β-polonium | PBEsol | V/N 35.7 A^3/atom; vs experimental value: volume = 36.61 Å³/atom (diffraction)
Ti$_{3}$Te [Pm$\bar{3}$n, cubic] | SG4 | V/N 16.9 A^3/atom
SrLa2SnO6 [R3] | PBEsol | V/N 15.6 A^3/atom
ScCo2 [P63/mmc] | SevenNet-l3i5 (machine-learned potential) | V/N 13.6 A^3/atom; vs experimental value: ScCo2 (Fd-3m): volume = 13.63 Å³/atom (diffraction)